crystal & theory & computed E_gap [eV] & observed \\
\hline
moschelite (HgI) & PBE0@PBE & 2.8 & band gap = 2.37 eV (at 300 K, by optical absorption, on a single crystal) \\